chalcopyrite LiInSe2 [I-42d] | DFT-r2SCAN | density ρ 4.410 g/cc | mean nearest-neighbour distance 2.566 Å | length of lattice vector a 5.992 Å | cell parameter along the c axis 11.73 Å | mean bond length between the In site and its 4 nearest neighbours 2.599 Å; vs expt.: a = 5.807, c = 11.81 Å (powder); LiInSe2 (orthorhombic, Pna21): density 4.47 g/cm³
matlockite-type PbFI | DFT-HSE06 | density ρ 6.682 g/cc | mean nearest-neighbour distance 2.835 Å | length of lattice vector a 4.204 Å | cell parameter along the c axis 9.929 Å | mean bond length between the I site and its 13 nearest neighbours 3.829 Å; vs expt.: a = 4.235, c = 8.81 Å (PbFCl type)
orthorhombic KHO [No. 36] | DFT-r2SCAN | density ρ 2.286 g/cc | mean nearest-neighbour distance 1.538 Å | length of lattice vector a 3.922 Å | cell length b 10.47 Å | cell parameter along the c axis 3.967 Å | mean bond length between the K site and its 11 nearest neighbours 2.836 Å; vs expt.: KHO (α, P21/m): density 2.12 g/cm³ (298 K)
Y4Te3Se2S2 [C2] | DFT-r2SCAN | density ρ 4.990 g/cc | mean nearest-neighbour distance 2.788 Å | length of lattice vector a 6.890 Å | cell length b 13.94 Å | cell parameter along the c axis 6.879 Å | β angle of the conventional unit cell 104.6 °
monoclinic Al2B2N2SbAs [No. 8] | DFT-r2SCAN | density ρ 4.653 g/cc | mean nearest-neighbour distance 1.824 Å | length of lattice vector a 12.56 Å | cell length b 3.326 Å | cell parameter along the c axis 5.765 Å | β angle of the conventional unit cell 117.2 °
cubic MgYPd2 [No. 225] | DFT-r2SCAN | density ρ 7.144 g/cc | mean nearest-neighbour distance 2.909 Å | length of lattice vector a 6.718 Å | mean bond length between the Pd site and its 8 nearest neighbours 2.909 Å
tetragonal Ni4PtAl5 [No. 123] | DFT-r2SCAN | density ρ 7.637 g/cc | mean nearest-neighbour distance 2.501 Å | length of lattice vector a 2.897 Å | cell parameter along the c axis 14.63 Å | mean bond length between the Ni site and its 8 nearest neighbours 2.487 Å
orthorhombic AlNb2C2 [No. 71] | DFT-r2SCAN | density ρ 6.345 g/cc | mean nearest-neighbour distance 2.147 Å | length of lattice vector a 3.141 Å | cell length b 4.388 Å | cell parameter along the c axis 8.995 Å | mean bond length between the Al site and its 4 nearest neighbours 2.135 Å
Pb4CGe3 [P3m1] | DFT-r2SCAN | density ρ 7.954 g/cc | mean nearest-neighbour distance 2.504 Å | length of lattice vector a 3.837 Å | cell parameter along the c axis 17.33 Å | first-shell ⟨d⟩ at the Pb site 2.883 Å
LiZn2InO4 [I-42m] | DFT-r2SCAN | density ρ 5.339 g/cc | mean nearest-neighbour distance 1.988 Å | length of lattice vector a 4.577 Å | cell parameter along the c axis 9.399 Å | mean bond length between the In site and its 4 nearest neighbours 2.066 Å
tetragonal ZrAg5Sb [No. 123] | DFT-r2SCAN | density ρ 8.641 g/cc | mean nearest-neighbour distance 2.915 Å | length of lattice vector a 4.223 Å | cell parameter along the c axis 8.107 Å | first-shell ⟨d⟩ at the Ag site 2.959 Å
Ti2MoRu [Fm-3m] | DFT-r2SCAN | density ρ 8.114 g/cc | mean nearest-neighbour distance 2.690 Å | length of lattice vector a 6.211 Å | mean bond length between the Ti site and its 8 nearest neighbours 2.690 Å